DFT results

## CaCl4Pb (space group P4/nmm)
DFT-HSE06 results
calculated band gap Eg: 4.22 eV

## NiZnSn2 (space group P-3m1), -1.5% biaxial strain in the (11-20) plane
PW91 results
calculated band gap Eg: 0.00 eV

## RuPd2NiGe2 (space group P-4m2)
DFT-r2SCAN results
volume: 14.4 Å3/atom

## ordered Mg0.5Cd0.5SnO3 (space group R3)
MACE-MPA-0 (machine-learned potential) results
remark: without LO-TO splitting
highest Γ-point phonon frequency: 601 cm⁻¹

## Ir2NiPtSi4 (space group Pm)
SevenNet-0 (machine-learned potential) results
volume: 14.3 Å3/atom

## neodymium copper oxide (Nd2CuO4) (space group I4/mmm)
DFT (LDA) results
volume: 12.3 Å3/atom
experiment: volume 13.57 Å³/atom (293 K, diffraction)

## LiMnAs (space group P4/nmm)
DFT-PBEsol results
heat of formation: -0.37 eV per atom

## hexagonal lanthanum(III) oxide
DFT-r2SCAN results
remark: doubtful
hole effective mass mh* harmonically averaged over directions: 1.972 m0

## γ-Cu3Sn (space group Fm-3m)
PET-OMat-S (machine-learned potential) results
volume: 14.5 Å3/atom
experiment: Cu3Sn (Cmcm): volume 14.29 Å³/atom (293 K, diffraction)

## barium calcium tungsten oxide (Ba2CaWO6) (space group I4/m), -4.5% biaxial strain in the (110) plane
DFT (LDA) results
remark: doubtful
hole effective mass mh* harmonically averaged over directions: 2.592 m0

## CdO6Sn5 (space group P4mm)
rev-vdW-DF2 results
remark: doubtful: the gap is so narrow that the bands may be inverted
conduction-band effective mass: 1.22 m0

## indium(II) telluride (InTe) (space group P-6m2), -0.75% biaxial strain in the (0001) plane
PBE+D4 results
remark: without LO-TO splitting
highest Γ-point phonon frequency: 209 cm⁻¹

## K2Se5Sn2 (space group C2/c)
DFT (LDA) results
conduction-band effective mass: 0.45 m0

## GeO6Si2 (space group C222), +2% biaxial strain in the (100) plane, other dimensions held
DFT (LDA) results
conduction-band effective mass: 0.61 m0

## lutetium scandium oxide (LuScO3) (space group P3m1)
DFT-PBE results
heat of formation: -3.42 eV per atom

## ZrSiC2 (space group P63mc)
HSEsol results
calculated band gap Eg: 1.48 eV

## Ti2W (space group I4/mmm), -0.75% biaxial strain in the (001) plane
optB88-vdW results
calculated band gap Eg: 0.00 eV

## cubic perovskite CaHfO3 (space group Pm-3m)
DFT (LDA) results
calculated band gap Eg: 3.58 eV

## InGaSeTe (space group P-3m1)
DFT (LDA) results
calculated band gap Eg: 0.00 eV

## Ca2O6TaTl (space group P4/mmm)
SevenNet-0 (machine-learned potential) results
frequency of the lowest Γ-point optical mode (negative values denote imaginary frequencies): -200.2 cm⁻¹

## Co6MnPt (space group P4/mmm)
PET-OMat-S (machine-learned potential) results
remark: not the ground state
volume: 11.8 Å3/atom

## MgPbSeTe (space group P3m1), at 3 GPa
DFT-PBEsol results
hole effective mass mh* harmonically averaged over directions: 0.407 m0

## Ga3N6Sc2Y (space group Cm)
DFT-PBEsol results
volume: 11.1 Å3/atom

## InGaSSe (space group R3m), +1.6% biaxial strain in the (0001) plane
MACE-MPA-0+D3(BJ) (machine-learned potential) results
ΔE vs. the undeformed cell: 4.442 meV atom⁻¹
average in-plane stress (σxx + σyy)/2 (tensile > 0): 1.648 GPa

## spinel cobalt gallate
DFT-r2SCAN results
remark: not the ground state
calculated band gap Eg: 1.50 eV
experiment: band gap 3.55 eV (spinel)

## gallium(II) selenide (GaSe), nanosheet, +1.5% biaxial strain in its plane
DFT-r2SCAN results
calculated band gap Eg: 2.10 eV

## Cl6CuInRb2 (space group Fm-3m), -2.4% biaxial strain in the (001) plane
DFT-PBEsol results
volume: 24.6 Å3/atom

## NiZnZr6 (space group Pm-3)
DFT-PBE results
remark: doubtful: it includes the strain energy of another functional's geometry
heat of formation: -0.08 eV per atom

## Lu2TiAlO6 (space group I4/m)
DFT-PBEsol results
volume: 10.5 Å3/atom

## Al2BGaN4 (space group Pm), at 12 GPa
revPBE+D3(BJ) results
calculated band gap Eg: 3.57 eV

## La3ReO8 (space group Cmcm), +3.38% shear strain between [010] and [100]
DFT-PBEsol results
average nearest-neighbor distance: 2.072 Å
minimum first-shell coordination distance d_min of Re: 1.839 Å
maximum distance from Re to its first-shell neighbors: 1.950 Å

## CNa6S (space group P-6m2)
DFT-PBEsol results
heat of formation: 0.15 eV per atom